DFT results

| Formula | Symmetry | System | Method | Remark | Result | measured |
|---|---|---|---|---|---|---|
| Mo2Zr | I4_1/amd, tetragonal | Nb at the Zr position, -0.8% biaxial strain in the (001) plane, 1/8 doping | PBEsol | - | density of states within about 0.4 eV of the Fermi level 0.633 states/eV per atom | - |
| V2CB | P4/mmm, tetragonal | (110) face, film thickness 8.4 Å | LDA | - | density of states within about 0.2 eV of the Fermi level 0.447 states/eV per atom | - |
| alpha-GeSe | Pnma | sheet, 1 layer | rSCAN | - | ionization energy 4.66 eV | GeSe (orthorhombic (GeS-type, Pnma)): ionisation energy = 5.47 eV (photoemission) |
| rock-salt tantalum(IV) carbide | Fm-3m, cubic | O at the C position, substitution level 1/16 | optB88-vdW | doubtful: it includes the strain energy of another functional's geometry | substitution energy -2.67 eV | - |
| InBi | - | (110) film, about 10 Å thick, with N for the outermost Bi | PBE | - | work function 3.85 eV | - |
| NiMnCl2Br2 | C2/m, monoclinic | - | rVV10 | - | net magnetic moment 1.17 μB/atom | - |
| Al2B3P5 | Cm | - | PET-MAD-S 1.6+D3(BJ) (machine-learned potential) | - | formation energy -0.37 eV/atom | - |
| AlZnIr4B4 | C2/m, monoclinic | (110) face, film thickness 11.3 Å | PBE | doubtful: it includes the strain energy of another functional's geometry | surface energy 2.49 J/m2 | - |
| Al6NiCoRu4 | Cmmm, orthorhombic | neutral Co-on-Al antisite (14-fold site), 36-atom supercell | PBEsol | - | mean outward shift of the defect site's first shell of neighbours -0.019 Å; largest shift of a host atom 0.051 Å | - |
| cubic perovskite potassium trifluoronickelate | - | Au at the Ni position, substitution level 1/6 | PBE | - | lattice constant a 4.120 Å; mean distance from the doped site to its 6 nearest neighbours 2.299 Å; change in volume per atom 4.901 % | - |
| chalcopyrite ZnSnAs2 | I-42d | - | LDA+SOC | - | computed gap between filled and empty levels 0.000 eV | - |
| rock-salt MgSe | Fm-3m | (001) surface, 8.2 Å film | r2SCAN | - | mean distance to the nearest neighbour 2.674 Å; distance between the film's outermost nuclei 5.614 Å; shortest distance between two atoms 2.611 Å | - |
| ordered Hf0.5Zr0.5W2 | F-43m, cubic | Nb at the W position, substitution level 1/16 | PBE | - | density of states within about 0.4 eV of the Fermi level 0.517 states/eV per atom | - |
| ordered Si0.5Ge0.5 | Pnma, orthorhombic | (100) face, film thickness: 16.3 Å, termination: H | r2SCAN | - | ionization energy 4.46 eV | - |
| Ta3SbN4O4 | Cm, monoclinic | - | PBE | doubtful | mean electron effective mass 1.00 m_e | - |
| ordered Sb2S1.5Te1.5 | - | neutral Te-site vacancy (6-fold site) in a sheet, 20-atom supercell | PBE | - | ionization energy 5.54 eV | - |
| orthorhombic iron ditelluride | - | (001) face, film thickness 9.6 Å | PBEsol | - | surface energy 1.11 J/m2 | - |
| KCrO2 | C2/m | neutral H interstitial, 32-atom cell, from the pure elements | r2SCAN | - | formation energy 2.27 eV | - |
| ordered Hf0.25Ti0.75N | Pm-3m, cubic | - | r2SCAN | - | lattice constant a 4.326 Å | - |
| Sr2BaP2O8 | R-3m, rhombohedral | neutral Sr-site vacancy, 26-atom supercell | LDA | - | net spin moment of the cell 1.997 μB; largest spin moment on one atom 0.242 μB | - |
| aluminium nitride (AlN) | - | - | HSE06@PBE | - | computed band gap 5.36 eV | band gap = 6.2 eV (2H, 300 K) |
| WSeTe | Cm, monoclinic | neutral Te-site vacancy (site 2 of 4), 24-atom supercell | rev-vdW-DF2 | - | computed widest gap near the Fermi level 0.248 eV; computed gap between filled and empty levels 0.248 eV | - |
| In2PSb | - | (11-20) film, about 9 Å thick ({110} on the underlying cubic axes), with Bi for the outermost Sb | HSE06 | - | electron affinity 3.46 eV | - |
| PdPtSi2 | Pmc2_1, orthorhombic | - | revPBE | doubtful: it includes the strain energy of another functional's geometry | formation energy -0.54 eV/atom | - |